compound; space group; theory; remark; atomic volume [A^3/atom]; experimental value
CGeSi6; R3m; r²SCAN; -; 18.1; -
AsPrTe; Pnma; r²SCAN; -; 27.6; volume 26.90 Å³/atom (153 K, diffraction)
NiCuAl2 intermetallic; Fm-3m; LDA; -; 11.8; -
Al3GaSe2S2Te2; P1; GGA-PBEsol; doubtful: two programs disagree under PBEsol; 26.4; -
GaBN2; Amm2; vdW-DF3-opt2; -; 11.1; -
beryllium silver tin telluride (BeAg2SnTe4); I-4; r²SCAN; -; 30.3; -
antifluorite ORb2; Fm-3m; LDA; -; 23.3; volume 25.52 Å³/atom (diffraction)
PdCu6 intermetallic; P4/mmm; r²SCAN; -; 13.0; -
AuK2O2Rb3Te; Pmm2; HSE; -; 32.7; -
Sb2Se3; P21/m; GGA-PBEsol; -; 28.4; Sb2Se3 (Pnma): volume 26.92 Å³/atom (diffraction)
Nb4Co3RuAl2; C2; PET-OMat-S (machine-learned potential); -; 15.1; -
NbMo2 intermetallic; I4/mmm; SevenNet-l3i5 (machine-learned potential); -; 16.6; -
Hf2NbTe2; I4/mmm; rev-vdW-DF2; -; 23.7; -
F4O2Rb2Te; I4/m; r2SCAN+D4; -; 18.6; -
AgCu2InSe4Ti; P-42m; LDA; -; 23.7; -
ZrPt2S6; C2/m; r2SCAN+D3(BJ); -; 20.1; -